Computed values

* ZnSe (space group P63mc): HSE06@PBE theoretical smallest direct gap 2.129 eV; vs experiment: ZnSe (F-43m): band gap = 2.58 eV (298 K, direct)
* I4NbS2Se2Ta, two-dimensional structure, uniaxial strain of +0.75% in the sheet plane, transverse to the shortest primitive vector: HSE06@PBE theoretical smallest direct gap 2.259 eV
* WMo3Te8 (space group Pmm2): HSE06@PBE theoretical smallest direct gap 1.262 eV
* Y2Sc2GaN5 (space group Cm): LAK theoretical smallest direct gap 1.777 eV
* CsRbI2 (space group P4/mmm): GW (G0W0@PBE) theoretical smallest direct gap 5.376 eV
* spinel CdIn2S4: HSE06 theoretical smallest direct gap 2.494 eV; vs experiment: smallest direct gap = 2.62 eV (300 K, absorption)
* ScInO3 (space group R3c): optB88-vdW theoretical smallest direct gap 2.938 eV
* chalcopyrite AgAlSe2, biaxially strained by +1.5% in the (110) plane: HSE06@PBE theoretical smallest direct gap 2.057 eV; vs experiment: unstrained AgAlSe2 (chalcopyrite, I-42d): band gap = 2.55 eV
* GaLuO3 (space group #194), biaxially strained by -0.5% in the (0001) plane: HSE06@PBE theoretical smallest direct gap 4.755 eV
* CdHgSSe (space group #160): rSCAN theoretical smallest direct gap 0.203 eV
* BrFLi (space group #139): HSE03 theoretical smallest direct gap 1.641 eV
* monoclinic AlGaO3: optB88-vdW theoretical smallest direct gap 3.680 eV; vs experiment: AlGaO3 (alloy, R-3c): band gap = 6.45 eV (film, XPS energy-loss onset)
* cubic perovskite BaF3Li, under +1.5% shear between [110] and [001]: HSE06@PBE theoretical smallest direct gap 8.862 eV; vs experiment: unstrained BaF3Li (Pm-3m): band gap = 9.8 eV
* Ag6O8SiW (space group #146): HSE06 theoretical smallest direct gap 2.127 eV
* HfO9Pb3Zr2 (space group #123), constrained to the Ba3HfZr2O9 lattice: HSE06@PBE theoretical smallest direct gap 3.494 eV
* Mg3Na2Te4 (space group #215): PBE0 theoretical smallest direct gap 3.790 eV
* rock-salt BaSe (space group Fm-3m): HSE06@PBE theoretical smallest direct gap 3.074 eV; vs experiment: smallest direct gap = 3.66 eV (NaCl type, single crystal, 2 K, direct gap at X point)
* NaZnF3 (space group Cmcm), at 16 GPa: PW91 theoretical smallest direct gap 5.091 eV
* ordered AlSe0.75S0.25 (space group #156), constrained to the Ga4Se3S lattice: HSE06 theoretical smallest direct gap 2.681 eV
* cubic HfO3Pb, at 3 gigapascals: PBE0@PBE theoretical smallest direct gap 4.206 eV; vs experiment: HfO3Pb (perovskite, Pbam) at ambient pressure: band gap = 3.4 eV (optical measurement)
* alpha-MgH2 (space group P42/mnm), at 8 GPa: PBE+D4 theoretical smallest direct gap 4.961 eV
* Al2As2In2PSb (space group #6), biaxially strained by +2% in the (100) plane: HSE06 theoretical smallest direct gap 0.995 eV
* Cd3S2Se (space group #156), at 3 gigapascals: rSCAN theoretical smallest direct gap 1.250 eV
* Cs2F2GaH4Li (space group #12), +2% strain along [001], no Poisson relaxation: PBEsol theoretical smallest direct gap 2.369 eV
* ordered Cd0.875Hg0.125Se (space group #156): PBE theoretical smallest direct gap 0.172 eV
* hexagonal La2O3 (space group #164), +1% equibiaxial strain in (0001), other strain components zero: HSE06 theoretical smallest direct gap 5.411 eV; vs experiment: La2O3 (C-form, Ia-3): optical gap = 5.6 eV (film, onset of strong absorption, UV absorption edge)
* BaBrI (space group F-43m), at 4 GPa: GW (G0W0@PBE) theoretical smallest direct gap 5.657 eV; vs experiment: BaBrI (Pnma) at ambient pressure: band gap = 5.58 eV (measured exciton peak)
* rutile O2Ti, biaxially strained by -1.5% in the (001) plane: HSEsol theoretical smallest direct gap 3.378 eV; vs experiment: unstrained O2Ti (rutile, P42/mnm): smallest direct gap = 3.2 eV
* CuPt-ordered InP0.5As0.5, biaxially strained by -2% in the (0001) plane: PBE (remark: doubtful: the gap is so narrow that the bands may be crossed or inverted) theoretical smallest direct gap 0.135 eV
* ordered Sc0.625Al0.375N (space group #6), biaxially strained by -2.4% in the (001) plane: TPSS theoretical smallest direct gap 0.426 eV
* PtS4Sn, two-dimensional structure, uniaxial ε = +3% along the shortest lattice translation: r²SCAN theoretical smallest direct gap 1.881 eV
* CdO4Rh2 spinel, constrained to the ZnRh2O4 lattice: PBEsol theoretical smallest direct gap 0.944 eV